Crystal & Symmetry & Case & Functional & Remark & Result & experiment \\
\hline
In₅Ga₂ScN₈ & P3m1 & - & r2SCAN meta-GGA & - & calculated density 6.253 g/cm³; average nearest-neighbor distance ⟨dNN⟩ 2.068 angstrom; a-axis length 3.455 angstrom; lattice parameter c 22.36 angstrom; average of the 4 shortest interatomic distances from the Sc site 2.095 angstrom & - \\
MgVN₂ & P6₃/mmc & - & r2SCAN meta-GGA & - & calculated band gap 0.00 eV & - \\
Cs₂AgRhF₆ & Fm-3m & - & PET-MAD-S 1.6 (machine-learned potential) & without LO-TO splitting & highest Γ-point phonon frequency 482 cm-1 & - \\
Lu₂S₃ & R-3m & - & GGA-PBEsol & - & calculated band gap 2.07 eV & Lu2S3 (corundum, R-3c): band gap = 3.18 eV \\
rock-salt TaC & - & (001) in-plane biaxial strain of -1.6% & r2SCAN meta-GGA & - & atomic volume 10.8 A^3/atom & unstrained TaC (Fm-3m): volume = 11.04 Å³/atom (diffraction) \\
Ta₃Pb₃C₄Ge₂ & Pmm2 & - & PET-OMAD-S (machine-learned potential) & - & formation energy per atom 0.97 eV/atom & - \\
TaO & I-4m2 & using the VO cell parameters & r2SCAN meta-GGA & doubtful & D(E) averaged from about 0.4 eV below to about 0.4 eV above EF 0.789 states/eV per atom & - \\
Cd₂Sn₂STe₃ & Pmmm & - & TASK & - & D(E) averaged from about 0.2 eV below to about 0.2 eV above EF 0.141 states/eV per atom & - \\
Hf3Ti2In3 & Immm & - & PET-MAD-S 1.6 (machine-learned potential) & - & frequency of the lowest Γ-point optical mode (negative values denote imaginary frequencies) 73.03 cm-1 & - \\
MgCdCo2Te4 & I-4m2 & - & HSE06 hybrid DFT & doubtful: it includes the strain energy of another functional's geometry & formation energy per atom -0.36 eV/atom & - \\
Au2Cu3NiBi2 & Amm2 & - & GGA-PBEsol & without LO-TO splitting & highest Γ-point phonon frequency 209 cm-1 & - \\
CoCu₃ & P4/nmm & - & HSE06 hybrid DFT & - & calculated band gap 0.00 eV & - \\